DFT results

Compound; Symmetry; Case; Functional; Mean atomic volume [Å^3/atom]; experimental value
AlSnAsO4; P21/m, #11; -; r2SCAN+rVV10; 14.7; -
copper iron selenide; I-42d, #122; -; DFT-r2SCAN; 21.1; CuFeSe2 (P-42c): volume 21.12 Å³/atom (diffraction)
Al4As2Se3; P1, #1; -; r2SCAN+rVV10; 24.0; -
ScFe; I4/mcm; -; DFT-PBEsol; 15.8; -
TiWSn2; I4/mmm, #139; -; DFT-r2SCAN; 22.1; -
PtMoS4; P63/mmc, #194; -; r2SCAN+rVV10; 18.9; -
CaNiScO4; P2/c; -; r2SCAN+U; 12.6; -
vanadium(III) oxyfluoride; P21/c, #14; -; r2SCAN+U; 10.2; -
Co2Pd4P; P4/mmm, #123; -; DFT-r2SCAN; 14.2; -
Ru2CuSi; Fm-3m, #225; -; DFT-r2SCAN; 12.4; -
ScCrTaO7; P1, #1; -; r2SCAN+rVV10; 12.8; -
Ti2WO6; Pmn21, #31; -; r2SCAN+U; 10.8; -
C15 CaNi2; Fd-3m; -; DFT-r2SCAN; 15.0; -
MnP-type PtGe; Pnma; -; DFT-PBEsol; 16.2; volume 16.14 Å³/atom (diffraction)
CaPtP2F2; P21/c, #14; no spin; DFT-r2SCAN; 15.4; -
Bi2ZrSnS6; P21/m, #11; no spin; r2SCAN+rVV10; 24.8; -
ZrW; Fd-3m, #227; -; DFT-r2SCAN; 20.1; -
CoGaTaS5; P-1, #2; -; r2SCAN+rVV10; 19.2; -
V2SiO6; P1, #1; -; r2SCAN+U; 10.8; -
vanadium monoselenide; R-3m, #166; -; r2SCAN+rVV10; 18.4; VSe (P63/mmc): volume 16.59 Å³/atom (diffraction)
Mg2BeSi3N6; Cc, #9; -; DFT-r2SCAN; 9.8; -
GdCu3O3; P2/c, #13; -; r2SCAN+rVV10; 13.8; -
GeBN2Cl; P1, #1; -; r2SCAN+rVV10; 17.2; -
Mn2NbO6; P42nm, #102; -; r2SCAN+U; 10.5; -
SrNi2C2; I4/mmm, #139; -; DFT-r2SCAN; 12.8; -
Sc2Ta3Ir5; P4/mmm, #123; -; DFT-r2SCAN; 16.1; -
Ba2Bi2OSe4; P21/m; -; DFT-r2SCAN; 29.5; -
Mo3Ag2Si5; P4/nmm, #129; -; DFT-r2SCAN; 14.5; -
Sc3In2N5; Pnma; -; DFT-r2SCAN; 12.8; -
Ge2SiS6; Ccce; -; r2SCAN+rVV10; 21.8; -
Bi2Cr4V3Te6; P-3m1, #164; -; r2SCAN+rVV10; 23.5; -
WAlCN; P63mc, #186; -; DFT-r2SCAN; 9.4; -